Simulation summary

According to r2SCAN meta-GGA, MnPtZn₂ in Fm-3m has an atomic volume of 14 Å3/atom. At the HSE06 hybrid DFT level, ZrSn(BO3)2 in R-3 shows an atomic volume of 12 Å3/atom. At the HSEsol level, Cu3TaTe2S2 in Cmm2 shows an atomic volume of 23 Å3/atom. At the r2SCAN meta-GGA level, BaUO₄ in Pbcm shows an atomic volume of 16 Å3/atom. At the r2SCAN meta-GGA level, Hf₃ON in R3c shows an atomic volume of 14 Å3/atom. According to r2SCANh, ZnAlON in Pca2₁ has an atomic volume of 11 Å3/atom. According to r2SCAN meta-GGA, Sc2TaC2 in P-3m1 has an atomic volume of 14 Å3/atom. At the r2SCAN+rVV10 level, W₃Se₅S in C2/m shows an atomic volume of 20 Å3/atom. When Bi2Se3 (R-3m) is measured, the volume is 28.38 Å³/atom (diffraction). At the optB86b-vdW level, rhombohedral Bi₂Se₃ in R-3m shows an atomic volume of 29 Å3/atom. As measured, MnRhAs (P-62m) has a volume of 15.02 Å³/atom (diffraction). According to r2SCAN meta-GGA, MnRhAs in P-62m has an atomic volume of 15 Å3/atom. Experimentally, KZn4P3 (R-3m) has a volume of 20.19 Å³/atom (200 K, diffraction). According to r2SCAN meta-GGA, KZn₄P₃ in R-3m has an atomic volume of 20 Å3/atom. At the r2SCAN+rVV10 level, BaPd₂Al in Pmmn shows an atomic volume of 23 Å3/atom. According to r2SCAN meta-GGA, RuSn in P2₁3 has an atomic volume of 17 Å3/atom. According to r2SCAN meta-GGA, Y₃InS₆ in Cmc2₁ has an atomic volume of 24 Å3/atom. According to r2SCAN+rVV10, Ba₂ZnP₂ in Ibam has an atomic volume of 28 Å3/atom. According to r2SCANh, chalcopyrite ZnSiP2 in I-42d has an atomic volume of 19 Å3/atom. At the r2SCAN meta-GGA level, Ni₆GaSi in Fm-3m shows an atomic volume of 11 Å3/atom. At the r2SCAN+rVV10 level, InAs₃Se₆ in P2₁/m shows an atomic volume of 25 Å3/atom. At the r2SCAN meta-GGA level, Cu₃Ta₂O₈ in P-1 shows an atomic volume of 12 Å3/atom. According to r2SCAN+rVV10, Ba3Bi2O6 in I4/mmm has an atomic volume of 19 Å3/atom. In the lab, Ti3Ga (P63/mmc) shows a volume of 16.54 Å³/atom (diffraction). According to DFT (PBEsol), D019 Ti3Ga in P63/mmc has an atomic volume of 16 Å3/atom. At the r2SCAN meta-GGA level, Sc₄Ir₇Ge₆ in Im-3m shows an atomic volume of 16 Å3/atom. At the r2SCAN+rVV10 level, La₃ZnO in Imma shows an atomic volume of 25 Å3/atom. At the r2SCAN+rVV10 level, InSnBi in I4₁md shows an atomic volume of 37 Å3/atom.